First-principles data

[SevenNet-0 (machine-learned potential)] Hf4Ta3NbRe4 [P2/m]: volume = 18.7 Å³ per atom
[DFT (PBE)] Al3InP4 [P-43m]: volume = 22.1 Å³ per atom
[PET-OMat-S (machine-learned potential)] Fe2O3 [#167]: volume = 10.6 Å³ per atom; vs expt.: volume 10.06 Å³/atom (diffraction)
[DFT (PBEsol)] stishovite (SiO2): volume = 7.9 Å³ per atom; vs expt.: volume 7.77 Å³/atom (diffraction)
[DFT (PBE)] AgCuIn4 [I422]: volume = 21.7 Å³ per atom
[SevenNet-0 (machine-learned potential)] ZnSc2N2F2 [#216]: volume = 13.8 Å³ per atom
[PET-MAD-S 1.6 (machine-learned potential)] Pb2Ge2TeSe3 [Cm]: volume = 29.6 Å³ per atom
[PET-OMAD-S+D3(BJ) (machine-learned potential)] ScInN2 [#123]: volume = 11.6 Å³ per atom
[PET-OMat-S (machine-learned potential)] ThCr2Si2-type BaPd2As2 [I4/mmm]: volume = 21.6 Å³ per atom
[PBE+U] CsRbCu2Hf2N4 [#121]: volume = 19.4 Å³ per atom
[MACE-MPA-0 (machine-learned potential)] MgO [#136]: volume = 12.7 Å³ per atom; vs expt.: MgO (Fm-3m): volume 9.35 Å³/atom (300 K, diffraction)
[GFN1-xTB (tight binding)] Sn3Si5 [#38]: volume = 25.4 Å³ per atom
[r2SCAN meta-GGA] Mo2WSn6 [C222]: volume = 19.5 Å³ per atom
[DFT-LDA] Ti2Te2P [#166]: volume = 20.4 Å³ per atom
[r2SCAN meta-GGA] Li2SnN2 [#164]: volume = 10.0 Å³ per atom
[MACE-MPA-0 (machine-learned potential)] β-Mn2V2O7 [#12] (remark: not the ground state): volume = 13.5 Å³ per atom; vs expt.: volume 12.85 Å³/atom (diffraction)
[DFT (PBE)] white tin (Sn): volume = 28.2 Å³ per atom; vs expt.: volume 27.05 Å³/atom (diffraction)
[SevenNet-l3i5 (machine-learned potential)] In3AlN4 [#8]: volume = 14.6 Å³ per atom
[DFT (PBE)] A15 Nb3In: volume = 18.8 Å³ per atom; vs expt.: volume 18.64 Å³/atom (diffraction)
[DFT (PBE)] MgZn3O4 [Pm-3m]: volume = 10.0 Å³ per atom
[r2SCAN meta-GGA] HfTiNi2Sn2 [Pmn21]: volume = 18.0 Å³ per atom
[DFT (PBE)] Pb3HgSeTe3 [#38]: volume = 34.3 Å³ per atom
[MACE-MPA-0 (machine-learned potential)] Pd3PtS4 [#69]: volume = 19.3 Å³ per atom
[r²SCAN+D3(BJ)-ATM] 1T-TiTe2 [#164]: volume = 27.3 Å³ per atom; vs expt.: volume 26.76 Å³/atom (diffraction)